## Hf2SeS (Imm2)
PET-MAD-S 1.6 (machine-learned potential) results
formation enthalpy: -1.47 eV/atom

## TiSiC2 (P3m1)
SevenNet-l3i5 (machine-learned potential) results
formation enthalpy: -0.15 eV/atom

## Al8Te3Se3S2 (P3m1)
MACE-MPA-0 (machine-learned potential) results
remark: doubtful: it includes the strain energy of another functional's geometry
formation enthalpy: -0.57 eV/atom

## TaC (P63/mmc), started as wurtzite
GGA-PBEsol results
formation enthalpy: -0.44 eV/atom
experiment: TaC (Fm-3m): formation enthalpy -34.3 kcal/mol, or -0.744 eV/atom (298 K)

## cubic BaZrO3 (Pm-3m), started as Pm-3m
GGA-PBE results
remark: doubtful: it includes the strain energy of another functional's geometry
formation enthalpy: -3.28 eV/atom
experiment: formation enthalpy -1779 kJ/mol (cubic perovskite, powder, 298.15 K, bomb calorimetry)

## scheelite-type KRuO4
AM05 results
formation enthalpy: -1.14 eV/atom

## Cd3PSb (Pmm2)
GGA-PBE results
remark: doubtful: it includes the strain energy of another functional's geometry
formation enthalpy: 0.06 eV/atom

## In2AlP3 (P3m1)
GGA-PBEsol results
formation enthalpy: -0.30 eV/atom

## Zn2Mn2N (Cmmm)
AM05 results
remark: doubtful: it includes the strain energy of another functional's geometry
formation enthalpy: 0.31 eV/atom

## AgLaTiO4 (I4mm)
SevenNet-l3i5 (machine-learned potential) results
formation enthalpy: -2.54 eV/atom

## CoAg (P-3m1)
GGA-PBE results
formation enthalpy: 0.25 eV/atom

## Sn2Ge3SiN8 (Cm)
r²SCAN results
formation enthalpy: -0.09 eV/atom

## NaMgP (P63mc)
PBE+D3(BJ) results
formation enthalpy: -0.45 eV/atom

## Cr6CoCu (P-6m2)
GGA-PBE results
formation enthalpy: 0.29 eV/atom

## TiTaC2 (P2/m)
LDA results
formation enthalpy: -0.92 eV/atom

## Pt5SbSi (P4/mmm)
LDA results
formation enthalpy: -0.43 eV/atom